Compound & Symmetry & System & Functional & Remark & Result & experiment \\
\hline
(11-20) Hf$_{2}$PtNiSn$_{2}$ surface & R3m, rhombohedral & 6.6 Å film & PW91 & doubtful: it includes the strain energy of another functional's geometry & surface energy 1.9 J m⁻² & - \\
(10-10) ZnAl$_{2}$ surface & P-3m1, trigonal & 12.1 Å film & PBE+D3 & - & N(E) within ~0.2 eV of E$_{F}$ 0.349 states/eV per atom & - \\
In$_{2}$AlAs$_{3}$ & I-4m2, tetragonal & - & PBEsol & - & volume 26 Å³ per atom & - \\
CaCu$_{2}$O$_{3}$ & Pmmn, orthorhombic & - & optB88-vdW & - & N(E) within ~0.4 eV of E$_{F}$ 0.302 states/eV per atom & - \\
β-GaSe & P63/mmc & sheet, 3 layers & PBE+D3 & - & ionization energy 5.3 eV & GaSe (P-6m2): ionisation energy = 5.4 eV (ultraviolet photoemission in ultrahigh vacuum) \\
LiC$_{12}$ & P6/mmm, hexagonal & freestanding sheet, 2 layers & PBE+D3(BJ) & - & ⟨d$_{NN}$⟩ 1.500 angstrom; thickness excluding van der Waals radii 10.71 angstrom; average spacing between adjacent layers 7.007 angstrom & - \\
CuGaSSe & Cc & - & r2SCAN & - & theoretical E$_{g}$^dir 0.694 eV & CuGaSSe (I-42d): optical gap = 1.92 eV (absorption) \\
CaMg$_{2}$AsN & C2/m, monoclinic & - & PET-MAD-S 1.6 (machine-learned potential) & - & Debye temperature derived from elastic moduli 459.9 K & - \\
(11-20) CoAl$_{2}$ surface & P-3m1, trigonal & 4.1 Å film & MEAM (force field) & - & surface energy 1.5 J m⁻² & - \\
B2AsSb & R3m & neutral As vacancy, 28-atom cell, from the pure elements & PET-OMat-S (machine-learned potential) & - & ΔE$_{f}$ 5.4 eV & - \\
(10-10) hexagonal ZnS surface & - & 9.8 Å film & HSE06@PBE & - & ionization energy 6.8 eV & ZnS (phase not stated): ionisation energy = 7.5 eV (photothreshold) \\
Ga$_{5}$AlSb$_{6}$ & Pm, monoclinic & - & SevenNet-0 (machine-learned potential) & - & volume 30 Å³ per atom & - \\
(010) GaB$_{2}$N$_{2}$As surface & Cm, monoclinic & 6.0 Å film & PBE+D3(BJ) & doubtful: the cells may differ in a second way, such as a distortion that only some of them made, so their differences needn't come from the stated change & theoretical E$_{g}$^dir 1.875 eV & - \\
Nb$_{2}$CrB$_{2}$ & P4/mbm, tetragonal & Va$_\text{Cr}$ (q = 0) defect, 30-atom cell & PBE & - & average outward relaxation of the first-neighbor shell around the defect -0.004 angstrom; displacement d$_{max}$ of the most displaced host atom 0.078 angstrom & - \\
(010) GeSi$_{2}$N$_{4}$ surface & P2$_{1}$/m, monoclinic & 5.9 Å film & HSE06@PBE & - & ionization energy 7.1 eV & - \\
Ga3PAsSb & P3m1 & neutral Ga vacancy (next to 1 As and 3 Sb), 24-atom cell & LDA & - & N(E) within ~0.4 eV of E$_{F}$ 0.225 states/eV per atom & - \\
monoclinic AlNbO4 & C2/m & (001) surface, 6.2 Å film & HSE06@PBE & - & ionization energy 8.1 eV & - \\
Pb2SnBr2I4 & P3m1 & Te substituting for Br (next to 3 Pb), 1 in 8 & PBE+D3(BJ) & - & lattice parameter along the a axis 4.463 angstrom; cell length c 20.33 angstrom; mean distance between the dopant and its 3 nearest neighbours 3.120 angstrom; change in average atomic volume -0.335 % & - \\
Rb$_{5}$CuSe$_{3}$ & P31m, trigonal & Sb$_\text{Se}$ defect, 1 in 9 & r2SCAN & - & lattice parameter along the a axis 9.085 angstrom; cell length c 5.184 angstrom; mean distance between the dopant and the closest atom 2.502 angstrom; change in average atomic volume 2.703 % & - \\
theta-Al$_{2}$O$_{3}$ & - & Va$_\text{O}$ (q = 0) defect (site 2 of 3), 30-atom cell & PBEsol & - & theoretical max. energy gap near E$_{F}$ 3.583 eV; theoretical E$_{LUMO}$ − E$_{HOMO}$ 3.583 eV & undoped Al2O3 (θ, C2/m): band gap = 7.4 eV \\
Cu & Fm-3m & (111) surface, 16.8 Å film & LDA & doubtful: it includes the strain energy of another functional's geometry & surface energy 1.7 J m⁻² & Cu (Fm-3m): mean surface energy = 1.7 J/m² (approximate, solid-vapour) \\
(11-20) MoSi$_{3}$C$_{4}$ surface & P3m1, trigonal & 4.6 Å film & revPBE & doubtful: it includes the strain energy of another functional's geometry & surface energy 2.3 J m⁻² & - \\
(0001) lonsdaleite Ge surface & - & 16.8 Å film, hydrogen-capped & PBE & - & theoretical bandgap energy 0.0 eV & - \\
orthorhombic GeS & - & freestanding sheet, 2 layers & rev-vdW-DF2 & - & theoretical bandgap energy 1.4 eV & GeS (Pnma): band gap = 1.6 eV (nanostructure, 60 layers, absorption edge) \\